HSE06 predicts that LiTlDyCl5 (C2/c, monoclinic) (remark: 4f levels left out) has a theoretical direct band gap of 5.33 eV, a theoretical electronic band gap Eg with SOC included of 5.08 eV and a theoretical direct gap Eg,dir with spin-orbit coupling included of 5.11 eV.
r2SCAN+U gives NaSrVF6 (P312, trigonal) a theoretical direct band gap of 1.92 eV.
HSE06 predicts that SrMgSn2Se4 (P2/m, monoclinic) has a theoretical direct band gap of 0.80 eV, a theoretical electronic band gap Eg with SOC included of 0.76 eV and a theoretical direct gap Eg,dir with spin-orbit coupling included of 0.76 eV.
HSE06 predicts that KCaSiO3(OH) (P21, monoclinic) has a theoretical direct band gap of 6.12 eV and a theoretical electronic band gap Eg with SOC included of 6.12 eV.
HSE06 predicts that K2RaPtO4 (I-4m2, tetragonal) has a theoretical direct band gap of 1.14 eV.
GW (G0W0 from HSE06) gives Cd4ZnO5 (I4) a theoretical direct band gap of 2.61 eV, a quasiparticle weight at the valence band maximum of 0.77, a QP weight at the CBM of 0.84 and a theoretical direct gap Eg,dir with spin-orbit coupling included of 2.61 eV. When Cd0.8Zn0.2O (alloy, Fm-3m) is measured, the optical gap is 2.52 eV (film, Optical gap).
HSE06 predicts that YHSe (P-6m2, hexagonal) has a theoretical direct band gap of 2.74 eV and a theoretical electronic band gap Eg with SOC included of 2.30 eV.
HSE06 predicts that LiAg2LaCl6 (R3, rhombohedral) has a theoretical direct band gap of 4.35 eV and a theoretical electronic band gap Eg with SOC included of 4.30 eV.
r2SCAN+U+rVV10 predicts that C12H18Fe3N4O18 (P-1, triclinic) has a theoretical direct band gap of 1.04 eV.
HSE06 gives Na2PdIn2O6 (C2/m, monoclinic) a theoretical direct band gap of 3.66 eV and a theoretical electronic band gap Eg with SOC included of 3.59 eV.
HSE06 gives InCrF4 (C2/m, monoclinic) a theoretical direct band gap of 2.24 eV.
HSE06 gives Ac3NpO6Cl3 (P63/m, hexagonal) a theoretical direct band gap of 3.31 eV.
HSE06 gives C17H17N3Zn (C2/c, monoclinic) a theoretical direct band gap of 2.67 eV and a theoretical electronic band gap Eg with SOC included of 2.65 eV.
HSE06 predicts that K3InSi2O7 (P63/mmc) has a theoretical direct band gap of 4.98 eV and a theoretical electronic band gap Eg with SOC included of 4.98 eV.
r2SCAN gives ordered Ge0.25Si0.75 (P-4m2, tetragonal) a theoretical direct band gap of 0.85 eV.
HSE06 gives Rb2BaTa2O7 (I4/mmm) a theoretical direct band gap of 3.94 eV, a theoretical electronic band gap Eg with SOC included of 3.58 eV and a theoretical direct gap Eg,dir with spin-orbit coupling included of 3.87 eV.